DFT results

Task: estimate the r2SCAN+U+rVV10 result for K3CoBr5 (Pnma).
Answer: crystallographic density Dx 3.35 g/cm3 and formation energy ΔEcp relative to the most competing phases 5 meV atom⁻¹

Task: estimate the r²SCAN result for Er3Co2Ge4 (C2/m).
Answer: ΔEf -0.73 eV per atom

Experiment gives Y2SiO5 (C2/c) an optical gap of 6.69 eV (8 K) and a density of 4.44 g/cm³ (single crystal, X-ray density, X-ray diffraction).
Q: What does PBE0 give for X2-yttrium orthosilicate (C2/c)?
A: The computed smallest valence-to-conduction band separation at the same k-point is 7.21 eV, the computed fundamental gap including spin–orbit effects is 7.21 eV, the crystallographic density Dx is 4.42 g/cm3 and the formation energy ΔEcp relative to the most competing phases is -34 meV atom⁻¹.

Task: estimate the r²SCAN result for NiSnSb2 (P-1).
Answer: ΔEf -0.14 eV per atom

Task: estimate the r2SCAN+rVV10 result for Sr3As4 (Fdd2).
Answer: net magnetization 0.00 Bohr magnetons per atom

Q: What does r²SCAN give for MgAu7Al2(100) (I4/mmm)?
A: The work function Φ is 4.74 eV.

Q: What does r²SCAN give for Zn3In2Te6 (R3)?
A: The crystallographic density Dx is 5.57 g/cm3, the formation energy ΔEcp relative to the most competing phases is 19 meV atom⁻¹ and the cohesive energy is 2.59 eV per atom.

Task: estimate the derived from the RPA on the spins' coupling (on r2SCAN+U's orbitals) result for murdochite-type Ni6MnO8.
Answer: ΔE_RPA = E(FM) − E(lowest antiparallel order) 95 meV per magnetic atom

Q: What does r²SCAN give for AuSn2P (R-3m)?
A: The V/N is 22.1 Å3/atom.

Q: What does r²SCAN give for KBa2IO6 (Fm-3m)?
A: The shear modulus is 37 GPa and the elastic modulus is 97 GPa.

Q: What does r²SCAN give for hexagonal Mn5Si3(10-12)?
A: The work function Φ is 4.38 eV.

Task: estimate the HSE result for MgIn2GeN4 (Pc).
Answer: computed smallest valence-to-conduction band separation at the same k-point 2.12 eV

When ZnF2 (P42/mnm) is measured, the bulk modulus is 105.2 GPa (adiabatic).
Q: What does the RPA on the bulk modulus (on r2SCAN's orbitals) give for alpha-PbO2-type zinc fluoride?
A: The B0 (RPA) is 113.3 GPa.

Task: estimate the r²SCAN result for Ti4C3Sb (R-3m) (remark: the magnetic order is undecided).
Answer: maximum local magnetic moment 0.15 μ_B, μ0M 0.06 T, absolute spin polarisation at the Fermi level 38 % and energy of the lowest non-ferromagnetic order relative to the ferromagnetic state 2.7 meV per magnetic atom

Task: estimate the r²SCAN result for beta′-Mg9Si5.
Answer: V/N 19.4 Å3/atom

Q: What does r²SCAN give for Sc2Ti3Si4 (P21/c)?
A: The net magnetization is 0.00 Bohr magnetons per atom.

Task: estimate the r²SCAN result for ZnZrN2 (I41/amd).
Answer: V/N 11.6 Å3/atom

As measured, Cu3AsS4 (Pmn21) has a smallest direct gap of 1.44 eV (optical and photocurrent spectra).
Q: What does HSE give for orthorhombic Cu3AsS4?
A: The computed smallest valence-to-conduction band separation at the same k-point is 0.94 eV.

Task: estimate the HSE result for BiMoO4 (Pna21).
Answer: computed smallest valence-to-conduction band separation at the same k-point 0.57 eV

Task: estimate the r²SCAN result for Hf4C3P (R-3m).
Answer: shear modulus 162 GPa and elastic modulus 388 GPa

Q: What does r2SCAN+rVV10 give for Ga2AlAsSe2S (Cm)?
A: The computed smallest valence-to-conduction band separation at the same k-point is 0.77 eV.

Q: What does GGA-PBEsol give for TiCrC2 (P63/mmc)?
A: The net magnetization is 0.00 Bohr magnetons per atom.

Task: estimate the DD-r2SCANH with spin-orbit coupling result for ilmenite-type zinc metastannate (R-3).
Answer: lowest direct band-to-band transition energy minus band gap in DD-r2SCANH 0.07 eV

Q: What does r²SCAN give for PaPd2Sn(211) (Fm-3m)?
A: The work function Φ is 3.67 eV.